Simulation summary

Task: estimate the PBE0 result for tetragonal Cs₂CuF₆Sb (No. 123).
Answer: calculated E_gap 2.31 eV

When PbHfO3 (Pbam) is measured, the volume is 14.12 Å³/atom (diffraction).
Task: estimate the GGA-PBE result for cubic lead hafnate.
Answer: cell volume per atom 14.4 Å^3/atom